| Compound | Space group | Case | Functional | Result | lab value |
|---|---|---|---|---|---|
| tetragonal La<sub>2</sub>Zn<sub>5</sub>Sn<sub>3</sub> | No. 115 | - | r2SCAN+SOC | volume 22.8 Å³/atom | - |
| rhombohedral Ga<sub>5</sub>B<sub>2</sub>P<sub>4</sub>Sb<sub>3</sub> | No. 160 | - | HSE06 | calculated energy band gap 0.35 eV | - |
| orthorhombic HfV<sub>2</sub>C<sub>2</sub> | No. 71 | - | WC | volume 11.9 Å³/atom | - |
| tetragonal Y<sub>2</sub>Ag<sub>5</sub>Si<sub>2</sub> | No. 123 | using the Y<sub>2</sub>Pd<sub>5</sub>Si<sub>2</sub> cell parameters | PBEsol | DOS near E<sub>F</sub> (about ±0.2 eV) 0.491 states/eV per atom | - |
| tetragonal Cu<sub>4</sub>Cl<sub>2</sub>IBr | No. 82 | - | PBEsol | volume 21.4 Å³/atom | - |
| hexagonal VNi<sub>6</sub>Ge<sub>6</sub> | No. 191 | - | r2SCAN | total magnetic moment per atom 0.19 μB/atom | - |
| triclinic C<sub>5</sub>H<sub>9</sub>NSe<sub>3</sub>S | No. 1 | - | rVV10 | calculated energy band gap 1.55 eV | - |
| InBi | P4/nmm | - | r2SCAN | unit-cell edge length a 4.873 angstrom; c 5.310 angstrom; density 8.528 g/cm³; average nearest-neighbor distance 3.087 angstrom; minimum distance from Bi to its nearest neighbors 3.087 angstrom; largest Bi–ligand distance in the first coordination shell 3.087 angstrom | a = 5.01 Å (tetragonal P4/nmm, powder XRD refinement) |
| tetragonal SrAuAl<sub>2</sub>Ge | No. 107 | under an applied pressure of 0.5 GPa | LAK | DOS near E<sub>F</sub> (about ±0.2 eV) 0.230 states/eV per atom | - |
| trigonal Ta<sub>2</sub>W<sub>3</sub>Mo<sub>4</sub> | No. 164 | - | EAM (force field) | volume 16.2 Å³/atom | - |
| orthorhombic CsKNa<sub>2</sub>Te<sub>2</sub> | No. 51 | - | PBEsol | ΔE relative to the P4mm configuration -1.928 meV per atom | - |
| orthorhombic Al<sub>2</sub>NAs | No. 51 | - | BEEF-vdW | volume 15.9 Å³/atom | - |